DFT (r2SCAN) run on NiCoW₄B₄ (Pmmm), (121) slab, spin-unpolarized finished: γ_surf = 3.4 J/m^2
DFT (r2SCAN) run on BeAg₁₁Mg₄ (Amm2) finished: ΔH_f = -0.1 eV per atom
hybrid DFT (HSE06) run on SrNd2Co2ThO8 (P4/mmm) finished: mass density = 7.30 g cm⁻³, energy above the convex hull of competing phases = 41 meV per atom
DFT (r2SCAN) run on EuNdON (P4/mmm) finished: ΔH_f = -2.3 eV per atom
r²SCAN+rVV10 run on IrSbS₃ (Pnma) finished: mass density = 6.92 g cm⁻³, energy above the convex hull of competing phases = 16 meV per atom, atomisation energy per atom = 4.35 eV per atom
r²SCAN+rVV10 run on aluminum thiophosphate (P4̄2c) finished: bulk modulus B_0 = 20 GPa
DFT (r2SCAN) run on TiCo₂Ge (Fm3̄m) finished: mass density = 8.11 g cm⁻³, energy above the convex hull of competing phases = -51 meV per atom, atomisation energy per atom = 4.99 eV per atom, density of states at the Fermi energy = 0.20 per eV per atom
hybrid DFT (HSE06) run on V₄Ni₄Mg₇O₁₇ (P1) finished: net magnetization = 0.1 μ_B/atom
DFT (r2SCAN) run on rubidium metavanadate (Pbcm) finished: mean atomic volume = 17 A^3/atom; vs experiment: volume 17.18 Å³/atom (diffraction)
DFT (r2SCAN) run on lanthanum oxyorthosilicate (P2₁/c) finished: mass density = 5.46 g cm⁻³, energy above the convex hull of competing phases = -35 meV per atom, atomisation energy per atom = 6.93 eV per atom
DFT (r2SCAN) run on Hf3TiO8 (P-1) finished: mass density = 8.82 g cm⁻³, energy above the convex hull of competing phases = 29 meV per atom, atomisation energy per atom = 7.53 eV per atom
r²SCAN+U run on perovskite FeCeO₃ finished: ΔH_f = -2.8 eV per atom